Calculated properties

Formula, Space group, Method, Mean atomic volume [Å3/atom], experiment
Li2Mg3Si2, R3m, r²SCAN+rVV10, 18.2, -
Cu2ZnGeTe2S2, P1, DFT (r2SCAN), 22.5, -
Li2NiSn3O8, R-3m, r²SCAN+U, 11.8, -
α-SnO, -, DFT (r2SCAN), 17.9, "volume = 18.13 Å³/atom (296 K, diffraction)"
Ag2Al2SeS3, C2, r²SCAN+rVV10, 21.7, -
PbSc2S4, Pnma, DFT (r2SCAN), 21.7, volume = 21.40 Å³/atom (diffraction)
B2 ScCu, -, r²SCAN+rVV10, 16.8, volume = 17.26 Å³/atom (diffraction)
K3LiPtO4, C2/c, hybrid DFT (HSE06), 16.5, -
ErPSe4, P-1, r²SCAN+D4, 26.9, -
cubic Nb3Sn, -, r²SCAN+rVV10, 18.5, volume = 18.42 Å³/atom (diffraction)
HgCd4Te5, I-4, r²SCAN+rVV10, 34.6, -
TbAgPb, P63mc, DFT (r2SCAN), 24.8, -
SrAgO2, C2/m, hybrid DFT (HSE06), 15.5, -
MgZr5N6, C2/m, DFT (r2SCAN), 11.8, -
Hg3BeTe4, P-43m, r²SCAN+rVV10, 31.2, -
Cd2Si2SbP3, C2, r²SCAN+rVV10, 23.0, -